Calculated properties

Calculations on BiVC$_{2}$ [P6$_{3}$mc] with r2SCAN+D3(BJ) yield a mean atomic volume of 17.1 Å^3/atom. With PBE, we obtain for Cu4In3Sn [Pmm2] (+2% uniaxial strain along [100]) a longest Sn bond length in the first coordination shell of 2.833 angstrom and a mean transverse strain ε$_{trans}$ of -0.639 %. Calculations on InGaPSb [R3m] (applied [0001]–[1$\bar{1}$00] shear of +6.75%) with PW91 yield an electronic density of states near the Fermi level (within about 0.2 eV) of 0.162 states/eV per atom and a ⟨v$_{F}$⟩ of 3.596 10⁵ m/s. With HSE06@PBE, we obtain for MgHgZn$_{2}$S$_{4}$ [P3m1] (P3m1-type order, 30% pairs of dissimilar atoms) a theoretical band gap E$_{g}$ of 1.91 eV. With PBEsol, we obtain for a two-dimensional structure of ZrSSe (isotropic in-plane strain of +0.5%) a theoretical direct band gap of 1.206 eV. With PBEsol, we obtain for WReS$_{2}$Se$_{2}$ [P3m1] (remark: doubtful: it includes the strain energy of another functional's geometry) a ΔH$_{f}$ of -0.49 eV per atom. Calculations on Mg$_{3}$CdZn$_{4}$O$_{8}$ [Pm] (+2% [001] uniaxial strain, lateral dimensions fixed) with PBE+D4 yield a conduction-band effective mass of 0.20 mₑ. With LDA, we obtain for SbNbSe$_{4}$ [Cmmm] a ΔH$_{f}$ of -0.29 eV per atom. With CHGNet 0.3.0 (machine-learned potential), we obtain for HfTiN2 [P-6m2] (+2% uniaxial strain along [1-100], other dimensions held) an energy difference ΔE with respect to the unstrained lattice of 4.521 meV atom⁻¹ and a σ$_{uniaxial}$ (tensile > 0) of 6.736 GPa. With PBE, we obtain for B2 TiRu [Pm$\bar{3}$m] a mean atomic volume of 14.6 Å^3/atom. Experiment gives it a volume of 14.42 Å³/atom (diffraction). Calculations on Pb$_{3}$ZrTi$_{2}$O$_{9}$ [P4mm] with PBEsol+U yield a conduction-band effective mass of 0.33 mₑ. With PBE+D3(BJ), we obtain for Hf$_{2}$SSe$_{3}$ [P3m1] a unit-cell parameter a of 3.689 angstrom, a length of lattice vector c of 11.98 angstrom, a density of 7.364 g cm⁻³ and a mean nearest-neighbour distance of 2.626 angstrom. Calculations on zinc-blende GaAs [F$\bar{4}$3m] with mBJ yield a theoretical direct band gap of 1.135 eV. In the lab, GaAs (F-43m) shows a band gap of 1.4 eV (cubic, 298 K). With PET-OMAD-S (machine-learned potential), we obtain for PbSi$_{3}$C$_{3}$Sn [P3m1] a mean atomic volume of 15.7 Å^3/atom. With PET-MAD-S 1.6 (machine-learned potential), we obtain for Cu$_{2}$ZnGeSe$_{4}$ [I$\bar{4}$] (uniaxial strain ∥ [110]: -3%) a mean atomic volume of 21.6 Å^3/atom. When unstrained Cu2ZnGeSe4 (I-42m) is measured, the volume is 21.73 Å³/atom (diffraction). With PBEsol, we obtain for PdPt$_{3}$Ge$_{2}$Si$_{2}$ [Pm] an electronic density of states near the Fermi level (within about 0.2 eV) of 0.262 states/eV per atom.